DFT results

Task: estimate the GGA-PBEsol result for A7 Sb (at 3 gigapascals).
Answer: lattice parameter a 4.273 Å, c 10.70 Å, mass density 7.170 g/cm³, nearest-neighbor distance averaged over all atoms 2.912 Å, smallest first-neighbour distance of antimony 2.912 Å and largest Sb–ligand distance in the first coordination shell 2.912 Å
In the lab, Sb (antimony, A7 (arsenic type), R-3m) at ambient pressure shows a density of 6.7 g/cm³. In the lab, Sb (trigonal, R-3m) at ambient pressure shows a = 4.307, c = 11.273 Å.

Task: estimate the HSE result for CdI2-type MgI₂ (space group P3̄m1) (+2% (0001) biaxial strain).
Answer: calculated direct gap Eg,dir 4.463 eV

Q: What does GGA-PBEsol give for MgCd2PAs (space group P3m1)?
A: The mean atomic volume is 21 Å3/atom.

Task: estimate the PBE+U result for orthoferrite SmFeO3 (space group Pnma).
Answer: formation energy per atom -2.9 eV atom⁻¹
As measured, it has a formation enthalpy of -1367 kJ/mol (compiled experimental thermochemistry).

Task: estimate the vdW-DF-cx result for monoclinic NbYO₄ (space group P2₁) (-2% (001) biaxial strain).
Answer: calculated VBM–CBM gap 2.7 eV
As measured, unstrained NbYO4 (C2/c) has a band gap of 4.1 eV.

Task: estimate the GGA-PBEsol result for tetragonal Ta₂CaSrO₆ (space group I4̄2m).
Answer: mean atomic volume 13 Å3/atom

Task: estimate the GGA-PBEsol result for trigonal Cd₂SSe (space group P3m1) (P3m1 configuration, 12% heteroatomic pairs).
Answer: mean atomic volume 26 Å3/atom

Task: estimate the SevenNet-l3i5 (machine-learned potential) result for rhombohedral ZnMgSi₂O₆ (space group R3) (remark: without LO-TO splitting).
Answer: ω_max(Γ) 749 cm⁻¹

Task: estimate the MACE-MPA-0 (machine-learned potential) result for rock-salt YSb (space group Fm3̄m).
Answer: mean atomic volume 30 Å3/atom
In the lab, it shows a volume of 29.28 Å³/atom (diffraction).

Task: estimate the PBE+U result for monoclinic Mn₃Li₅NaF₁₈ (space group C2).
Answer: formation energy per atom -2.9 eV atom⁻¹

Q: What does GGA-PBEsol give for ThPtSn (space group F-43m)?
A: The formation energy per atom is -1.1 eV atom⁻¹.

Q: What does DFT-LDA give for CdCl2-type NiCl₂ (-4.5% biaxial strain in (0001), no Poisson relaxation)?
A: The calculated VBM–CBM gap is 0.2 eV.
When unstrained NiCl2 (R-3m) is measured, the band gap is 4.7 eV (single crystal, 100 K, photoconductivity).

Task: estimate the MACE-MPA-0 (machine-learned potential) result for tetragonal Ti₂YKO₆ (space group P4/mmm) (at 6 gigapascals).
Answer: mean atomic volume 11 Å3/atom

Task: estimate the r²SCAN result for tetragonal Zn₄MgS₅ (space group I4̄).
Answer: mean atomic volume 20 Å3/atom

Q: What does GGA-PBE give for monoclinic Ti₃ZrO₈ (space group Cm) (-3% (100) biaxial strain)?
A: The calculated VBM–CBM gap is 3.0 eV.

Q: What does GGA-PBEsol give for tetragonal LaCeSb₂Te₂ (space group P4mm)?
A: The mean atomic volume is 29 Å3/atom.